Simulation summary

When Fr2LaInCl6 in Fm-3m is calculated with hybrid DFT (HSE06), the theoretical least direct gap is 3.86 eV, the theoretical band gap with spin-orbit coupling is 3.72 eV and the theoretical least direct gap with spin-orbit coupling is 3.83 eV.
We ran hybrid DFT (HSE06) on WCaSrBaO6 in P222, orthorhombic and found that its theoretical least direct gap is 4.35 eV, its theoretical band gap with spin-orbit coupling is 4.33 eV and its theoretical least direct gap with spin-orbit coupling is 4.33 eV.
When PuCs4Br6 in Cmce, orthorhombic is calculated with r2SCAN+U, the theoretical least direct gap is 0.58 eV and the theoretical band gap with spin-orbit coupling is 0.23 eV.
We ran hybrid DFT (HSE06) on BiPbNaO3 in P21/m, monoclinic and found that its theoretical least direct gap is 3.17 eV, its theoretical band gap with spin-orbit coupling is 2.94 eV and its theoretical least direct gap with spin-orbit coupling is 3.00 eV.
We ran hybrid DFT (HSE06) on double perovskite UCoSr2O6 and found that its theoretical least direct gap is 3.02 eV and its theoretical band gap with spin-orbit coupling is 2.77 eV.
We ran hybrid DFT (HSE06) on AgLiAt2 in P3m1, trigonal and found that its theoretical least direct gap is 2.28 eV, its theoretical band gap with spin-orbit coupling is 1.44 eV and its theoretical least direct gap with spin-orbit coupling is 1.44 eV.
When Pd2RbH in Fd-3m, cubic is calculated with hybrid DFT (HSE06), the theoretical least direct gap is 1.61 eV and the theoretical band gap with spin-orbit coupling is 1.17 eV.
We ran hybrid DFT (HSE06) on CuLa2SbS5 in Cmc21, orthorhombic and found that its theoretical least direct gap is 1.23 eV, its theoretical band gap with spin-orbit coupling is 1.06 eV and its theoretical least direct gap with spin-orbit coupling is 1.20 eV. When CuLa2SbS5 (Ima2) is measured, the band gap is 2.06 eV.
We ran hybrid DFT (HSE06) on Rb2Na2CeO4 in C2/m and found that its theoretical least direct gap is 3.73 eV and its theoretical band gap with spin-orbit coupling is 3.61 eV.
We ran DFT (r2SCAN) on KAmS2O8 in P-1, triclinic and found that its theoretical least direct gap is 0.70 eV and its theoretical band gap with spin-orbit coupling is 0.51 eV.
We ran hybrid DFT (HSE06) on CsRbHfSe3 in C2/c and found that its theoretical least direct gap is 2.80 eV, its theoretical band gap with spin-orbit coupling is 2.58 eV and its theoretical least direct gap with spin-orbit coupling is 2.79 eV.
We ran hybrid DFT (HSE06) on Cr3O8 in Pnnm, orthorhombic and found that its theoretical least direct gap is 1.54 eV.
We ran DFT (r2SCAN) on AlIrRuCr in F-43m, cubic and found that its theoretical least direct gap is 0.39 eV and its theoretical band gap with spin-orbit coupling is 0.32 eV.
When mullite-type Al2Fe2Bi2O9 is calculated with hybrid DFT (HSE06), the theoretical least direct gap is 4.11 eV and the theoretical band gap with spin-orbit coupling is 3.93 eV.
We ran hybrid DFT (HSE06) on PaCr2NaO8 in I-4m2, tetragonal and found that its theoretical least direct gap is 2.42 eV and its theoretical band gap with spin-orbit coupling is 2.40 eV.
When KBr7 in Cmcm, orthorhombic is calculated with hybrid DFT (HSE06), the theoretical least direct gap is 2.17 eV and the theoretical band gap with spin-orbit coupling is 2.11 eV.
We ran hybrid DFT (HSE06) on ScRb3Si2O7 in P63/mmc, hexagonal and found that its theoretical least direct gap is 5.48 eV and its theoretical band gap with spin-orbit coupling is 5.48 eV.
When Na2CdSnS4 in I-4 is calculated with hybrid DFT (HSE06), the theoretical least direct gap is 2.97 eV, the theoretical band gap with spin-orbit coupling is 2.97 eV and the theoretical least direct gap with spin-orbit coupling is 2.97 eV.
When BiGdSe3 in R3m, rhombohedral is calculated with hybrid DFT (HSE06), the theoretical least direct gap is 1.59 eV and the theoretical band gap with spin-orbit coupling is 0.94 eV.
When Bi2Ca3Te6 in R-3m, rhombohedral is calculated with hybrid DFT (HSE06), the theoretical least direct gap is 1.35 eV, the theoretical band gap with spin-orbit coupling is 0.24 eV and the theoretical least direct gap with spin-orbit coupling is 0.24 eV.
When RuRhSr2O6 in R-3, rhombohedral is calculated with hybrid DFT (HSE06), the theoretical least direct gap is 1.44 eV.
When RbNa2Fe3(P2O7)2Cl in C2/c is calculated with hybrid DFT (HSE06), the theoretical least direct gap is 4.20 eV.
When GaNa3S3 in P21/c, monoclinic is calculated with hybrid DFT (HSE06), the theoretical least direct gap is 4.04 eV and the theoretical band gap with spin-orbit coupling is 3.98 eV.
We ran hybrid DFT (HSE06) on ZnCa2BaSe4 in Cmcm, orthorhombic and found that its theoretical least direct gap is 2.93 eV and its theoretical band gap with spin-orbit coupling is 2.49 eV.